DFT results

Co$_{3}$Ga$_{9}$Gd$_{2}$ (Cmcm) / r²SCAN / shear modulus: 75 GPa / Young's modulus E: 185 GPa
K$_{2}$NiO$_{2}$ (I4/mmm) / r²SCAN+U (remark: without scattering by spins) / a-axis lattice thermal conductivity κ$_{lat}$ at 300 K (r2SCAN+U, phonon BTE): 3.27 W/m-K / b-axis lattice thermal conductivity κ$_{l}$ at T = 300 K from Boltzmann transport theory at the r²SCAN+U level: 3.27 W/m-K / κ$_{ph}$ ∥ c (300 K, BTE, r2SCAN with Hubbard U): 4.82 W/m-K / phonon thermal conductivity κ$_{ph}$ in the direction where it is highest, from the Boltzmann equation with r2SCAN+U at 300 K: 4.82 W/m-K / average κ$_{L}$ at 300 K without isotope scattering (r2SCAN+U, phonon BTE): 3.82 W/m-K
Sr2Al2O5 (Pbca) / HSE06 (remark: without LO-TO splitting) / highest-frequency Γ mode without LO–TO splitting: 858 cm-1
Cr$_{2}$O$_{7}$Rb$_{2}$ (C2/c) / r²SCAN / shear modulus: 9 GPa / Young's modulus E: 24 GPa
In$_{2}$Li$_{5}$Mg (R$\bar{3}$m) / r²SCAN / shear modulus: 22 GPa / Young's modulus E: 53 GPa
CdCu$_{2}$GeSTe$_{3}$ (Cm) / r²SCAN / κ$_{lat}$ along the a axis at 300 K from the phonon Boltzmann equation in r2SCAN: 4.21 W/m-K / b-axis κ$_{l}$ at T = 300 K obtained by solving the BTE with the r²SCAN functional: 3.91 W/m-K / lattice thermal conductivity along [001] at 300 K obtained by solving the BTE with r2SCAN force constants: 3.74 W/m-K / phonon mean free path at 50% cumulative lattice thermal conductivity at 300 K (BTE, r2SCAN): 109.8 nm / average LTC at 300 K excluding isotope scattering, from r2SCAN Boltzmann transport calculations: 3.87 W/m-K / 4-phonon to total scattering rate ratio for heat-carrying modes (phonon BTE, r2SCAN, 300 K): 13.2 %
CdMg$_{2}$Te$_{3}$ (Cmc2$_{1}$) / r²SCAN / crystal density: 4.39 g/cm^3 / energy relative to the most stable decomposition products: 3 meV atom⁻¹ / energy of cohesion: 2.78 eV per atom
Cs$_{2}$Se$_{3}$Sn (C2/m), (1 1 0)-oriented surface / r²SCAN+rVV10 (remark: perhaps lowered by a distortion) / E$_{surf}$: 0.2 J/m^2
V7Zn (R-3m) / r²SCAN / K$_{0}$: 135 GPa
O$_{8}$Ta$_{2}$Zn$_{3}$ (C2/c) / HSE06 / calculated minimum direct band gap: 5.46 eV; vs expt.: band gap = 4.5 eV (powder, UV-Vis diffuse reflectance)
LiV4O10 (P21), element: O / harmonic phonons (r²SCAN+U, with PBEsol+U's Born charges) / r2SCAN+U frequency of the lowest zone-center optical mode (imaginary reported as negative): 59 cm-1 / r2SCAN+U maximum zone-center phonon frequency without the nonanalytic correction: 1048 cm-1 / wavenumber of the softest cell-doubling mode from r²SCAN+U (negative when imaginary): 16 cm-1 / wavenumber of the largest imaginary mode at the r²SCAN+U level (written as negative, 0 if absent): 0 cm-1 / phonon ω$_{max}$ (r2SCAN+U): 1091 cm-1 / mean phonon wavenumber at the r²SCAN+U level: 402 cm-1
HgLiO$_{4}$V (Cmcm) / r²SCAN+rVV10 / crystal density: 5.99 g/cm^3 / energy relative to the most stable decomposition products: 33 meV atom⁻¹ / energy of cohesion: 4.61 eV per atom
rhombohedral C60 polymer (C) / r²SCAN+rVV10 / formation energy: 0.4 eV per atom; vs expt.: C (diamond, Fd-3m): formation enthalpy = 0.0196 eV/atom (298 K, relative to graphite)
Au$_{6}$CaSi$_{2}$ (R$\bar{3}$m) / r²SCAN / crystal density: 11.95 g/cm^3 / energy relative to the most stable decomposition products: 45 meV atom⁻¹ / energy of cohesion: 3.83 eV per atom / density of states at the Fermi energy: 0.28 per eV per atom
GeNaO$_{5}$Sb (C2/c), (1 0 0)-oriented surface / r²SCAN+rVV10 / E$_{surf}$: 1.3 J/m^2
Al$_{2}$Hf$_{6}$Pt (P$\bar{6}$2m) / r²SCAN / shear modulus: 71 GPa / Young's modulus E: 181 GPa
GeIn$_{2}$S (I$\bar{4}$2d) / HSE06 / calculated electronic band gap: 0.6 eV
La$_{7}$O$_{2}$Pb$_{3}$ (Cmmm) / r²SCAN, for the best-conducting or the mean polarisation (remark: above a zero of ε1 at 1.03 eV that is too damped to count) / energy of the first plasmon for the polarisation of highest conductivity or averaged over polarisations: 8.30 eV
ScTi2N2 (Immm) / phonons alone in r²SCAN, at 300 K / r2SCAN electron mean free path at 300 K, including any spin-orbit correction: 5.6 nm / ρ$_{ph}$(300 K) from r2SCAN with any SOC correction: 26.68 μΩ cm
AsSbTe$_{3}$ (C2/m) / r²SCAN+rVV10 / static ε$_{r}$: 100
NO$_{2}$Zr$_{6}$ (Pnnm) / r²SCAN / ħω_p (r²SCAN): 2.56 eV / electrical resistivity of a square nanowire 8 nm wide at 300 K (r2SCAN): 58.1 μΩ cm / ρ$_{ph}$(77 K) from Ziman's resistivity formula: 7.68 μΩ cm / r2SCAN Drude scattering time τ at 300 K: 11.0 fs / temperature coefficient of the phonon-limited resistivity at 300 K in r2SCAN: 0.394 % per K / r2SCAN electrical resistivity anisotropy ratio (max/min): 2.18
Li$_{2}$O$_{6}$TiV$_{2}$ (C2/m) / r²SCAN+U / crystal density: 3.96 g/cm^3 / energy relative to the most stable decomposition products: 43 meV atom⁻¹
AgAlCdTe$_{3}$ (Cm) / r²SCAN / K$_{0}$: 44 GPa
GaTe$_{4}$Y$_{5}$ (I4/m), (1 1 0)-oriented surface / r²SCAN+rVV10 / E$_{vac}$ − E$_{F}$: 3.0 eV
La2MnPd9 (P4/mmm) / r²SCAN (remark: the magnetic order is undecided) / maximum on-site magnetic moment: 4.28 μ_B / spontaneous magnetization: 0.00 T / magnitude of the spin polarization at the Fermi level: 0.00 % / E(lowest non-FM order) − E(FM): -4 meV per magnetic atom
AlCsF$_{4}$ (P$\bar{6}$2m) / r²SCAN+rVV10 / maximum M$_{2}$ (longitudinal acoustic mode): 2.18 10⁻¹⁵ s³/kg / maximum n⁷p²/(ρv) for Brillouin scattering: 47.9 10⁻⁹ m² s/kg / pressure derivative of the average refractive index (dn/dP): 8.82 10⁻³ per GPa / highest photoelastic stress coefficient: 0.5 per TPa
Ba$_{2}$Hg (I4/mmm) / vdW-DF3-opt2 / formation energy: -0.4 eV per atom
Bi$_{2}$Mg$_{2}$Sr (P$\bar{3}$m1) / r²SCAN+rVV10 / κ$_{lat}$ along the a axis at 300 K from the phonon Boltzmann equation in r2SCAN: 5.71 W/m-K / b-axis κ$_{l}$ at T = 300 K obtained by solving the BTE with the r²SCAN functional: 5.71 W/m-K / lattice thermal conductivity along [001] at 300 K obtained by solving the BTE with r2SCAN force constants: 5.58 W/m-K / phonon mean free path at 50% cumulative lattice thermal conductivity at 300 K (BTE, r2SCAN): 43.0 nm / average LTC at 300 K excluding isotope scattering, from r2SCAN Boltzmann transport calculations: 5.71 W/m-K / 4-phonon to total scattering rate ratio for heat-carrying modes (phonon BTE, r2SCAN, 300 K): 11.9 %
Sc$_{3}$Se$_{4}$ (C2/m) / r²SCAN+rVV10 / formation energy: -1.9 eV per atom
BaO$_{3}$Pb (Imma) / r²SCAN / total magnetic moment per atom: 0.0 μB per atom
La$_{4}$Te$_{3}$Tl (I4/mmm) / r²SCAN+rVV10 / total magnetic moment per atom: 0.0 μB per atom
InSbSe (C2/m) / r²SCAN / r2SCAN high-frequency relative permittivity: 14.06